Calculated properties

Fe1 Ni1 Si2 in P21, no. 4, pH: 7 / a Pourbaix diagram (r2SCAN, with tabulated energies of ions and oxides) / Pourbaix decomposition energy at pH 7 and 1.23 V: 5.69 eV/atom / proportion of atoms other than O and H forming aqueous or gaseous species at 1.23 V and pH 7: 62 % / volume of O-bearing solid corrosion products normalized to the volume of material consumed (pH 7, 1.23 V): 0.8
Sr2CuIrO6 in I4/m, pH: 7 / a Pourbaix diagram (r2SCAN, with tabulated energies of ions and oxides) / Pourbaix decomposition energy at pH 7 and 1.23 V: 0.23 eV/atom / proportion of atoms other than O and H forming aqueous or gaseous species at 1.23 V and pH 7: 50 % / volume of O-bearing solid corrosion products normalized to the volume of material consumed (pH 7, 1.23 V): 0.4
Fe11 Na1 O16 in C2, no. 5, pH: 7 / a Pourbaix diagram (r2SCAN+U, with tabulated energies of ions and oxides) / Pourbaix decomposition energy at pH 7 and 1.23 V: 0.14 eV/atom / proportion of atoms other than O and H forming aqueous or gaseous species at 1.23 V and pH 7: 8 % / volume of O-bearing solid corrosion products normalized to the volume of material consumed (pH 7, 1.23 V): 0.9
Na4Fe5O10 in P1, pH: 7 / a Pourbaix diagram (r2SCAN+U, with tabulated energies of ions and oxides) / Pourbaix decomposition energy at pH 7 and 1.23 V: 0.27 eV/atom / proportion of atoms other than O and H forming aqueous or gaseous species at 1.23 V and pH 7: 44 % / volume of O-bearing solid corrosion products normalized to the volume of material consumed (pH 7, 1.23 V): 0.6
F6 Mn1 W1 in R-3, no. 148, pH: 7 / a Pourbaix diagram (r2SCAN+U, with tabulated energies of ions and oxides) / Pourbaix decomposition energy at pH 7 and 1.23 V: 0.85 eV/atom / proportion of atoms other than O and H forming aqueous or gaseous species at 1.23 V and pH 7: 88 % / volume of O-bearing solid corrosion products normalized to the volume of material consumed (pH 7, 1.23 V): 0.2